When TiTaAl2 (#12) is calculated with MACE-MPA-0 (machine-learned potential), the volume per atom is 16 Å³ per atom.
We ran rev-vdW-DF2 on FeCo3 (Pmm2) (+1% biaxial strain in the (001) plane) and found that its DOS near EF (about ±0.2 eV) is 1.174 states/eV per atom, its average vF is 2.173 10⁵ m/s, its spin polarization around the Fermi energy is -55.68 %, its highest spin magnetic moment among all atomic sites is 2.385 μ_B, its ΔE vs. the undeformed cell is 2.118 meV atom⁻¹ and its mean biaxial stress (tension positive) is 3.018 GPa.
We ran PBEsol on Li2PdO2 (#71) and found that its volume per atom is 10 Å³ per atom. Measurements on Li2PdO2 (Immm) find a volume of 10.41 Å³/atom (diffraction).
When an atomically thin sheet of WSTe is calculated with PET-OMat-S (machine-learned potential), the average two-dimensional elastic modulus E2D is 102.9 N/m.
We ran PW91 on BaCd2P2 (P-3m1) (+1% biaxial strain in the (11-20) plane) and found that its orientationally averaged effective hole mass (harmonic average) is 0.160 m₀.
When Ge2SbS2I3 (#63) is calculated with PBEsol, the average electron effective mass is 0.21 m₀.
We ran r2SCAN on Ti2CN (Pmm2) (-1.2% biaxial strain in the (100) plane) and found that its DOS near EF (about ±0.2 eV) is 0.644 states/eV per atom, its average vF is 2.533 10⁵ m/s, its ΔE vs. the undeformed cell is 5.559 meV atom⁻¹ and its mean biaxial stress (tension positive) is -6.995 GPa.
When hexagonal germanium oxide is calculated with PBEsol, the mass density is 4.252 g/cc, the cell parameter a is 4.987 Å and the c lattice constant is 5.691 Å. In experiments on GeO2 (P3121), the density is 4.228 g/cm³ (hexagonal, α-quartz type) and a = 4.987, c = 5.652 Å (diffraction).
When TaWMoS6 (#156) (biaxial ε∥ = -1.5%, (0001) plane) is calculated with rVV10, the volume per atom is 18 Å³ per atom.
When Co3Pd (#166) is calculated with PBEsol, the volume per atom is 12 Å³ per atom.
When Ca3Ga2O5Cl2 (I4/mmm) is calculated with PBE+D3 (remark: doubtful: it includes the strain energy of another functional's geometry), the heat of formation is -2.4 eV per atom.
When GeSi2N4 (P21/m) is calculated with LDA, the heat of formation is -1.0 eV per atom.
We ran SevenNet-l3i5 (machine-learned potential) on TiMo2NbCo8 (P3m1) (remark: without LO-TO splitting) and found that its highest Γ-point phonon frequency is 387 cm^-1.
When GeC2O6 (#21) is calculated with mBJ, the calculated Eg is 6.3 eV.
We ran PBE+U on Cu2CrF6 (#136) and found that its calculated k-mesh bandgap (can be wider than the actual bandgap, values under 0.1 eV given as 0) is 0.00 eV.
We ran MACE-MPA-0 (machine-learned potential) on 4H-germanium carbide (+2% (0001) biaxial strain, out-of-plane dimension fixed) and found that its ΔE vs. the undeformed cell is 14.14 meV atom⁻¹ and its mean biaxial stress (tension positive) is 8.862 GPa.
We ran LAK on Ba2BiNbO6 (#123) (under 4.5 GPa pressure) and found that its DOS near EF (about ±0.2 eV) is 0.123 states/eV per atom.
We ran PBEsol on Ti3GeO8 (#3) and found that its mass density is 4.818 g/cc, its mean nearest-neighbour (NN) spacing is 1.877 Å, its cell parameter a is 4.497 Å, its b is 5.436 Å, its c lattice constant is 4.854 Å and its lattice parameter β (conventional cell) is 90.38 °.
When cadmium metastannate (CdSnO3) (#161) is calculated with PBEsol, the softest optical mode frequency at q = 0 (negative if unstable) is 94.87 cm^-1.
When GaIn4As5 (#8) is calculated with r2SCAN, the volume per atom is 27 Å³ per atom.
We ran r2SCAN on InBSb2 (P-4m2) (+1% biaxial strain in the (001) plane) and found that its calculated Eg is 0.0 eV.
We ran r2SCAN on Pb3Zn2S3Se2 (Cm) and found that its mass density is 6.142 g/cc, its mean nearest-neighbour (NN) spacing is 2.491 Å, its cell parameter a is 16.17 Å, its b is 4.054 Å, its c lattice constant is 11.16 Å and its lattice parameter β (conventional cell) is 131.9 °.
We ran WC on SrCaF4 (#123) and found that its calculated Eg is 7.0 eV.
We ran PBEsol on Pb8Se7Te (#12) (biaxial ε∥ = +2%, (100) plane) and found that its volume per atom is 29 Å³ per atom.
We ran PBEsol on Ta2WGe3 (#63) and found that its DOS near EF (about ±0.4 eV) is 0.656 states/eV per atom.
When K2TaNbO6 (#225) is calculated with GW (G0W0 from PBE), the calculated minimum vertical band gap is 2.741 eV.
We ran PBEsol on K2NaGaAs2 (#72) and found that its longest Na bond length in the first coordination shell is 3.448 Å.
We ran PBE on Hf2ZrGeO8 (R3m) and found that its heat of formation is -2.7 eV per atom.
When PbLa3As3S (#187) is calculated with r2SCAN (remark: doubtful: the gap is so narrow that the bands may be crossed or inverted), the calculated minimum vertical band gap is 0.044 eV.
When GaAl5N5P (#156) is calculated with LDA, the volume per atom is 12 Å³ per atom.
We ran PBE on InAl2N3 (Cm) (-0.8% biaxial strain in the (100) plane) and found that its calculated Eg is 1.7 eV.
We ran PBE on YSc3Al2N6 (#8) (under uniaxial strain of -1% in the [001] direction) and found that its orientationally averaged effective hole mass (harmonic average) is 0.442 m₀, its ΔE vs. the undeformed cell is 0.774 meV atom⁻¹ and its uniaxial stress (tension positive) is -2.026 GPa.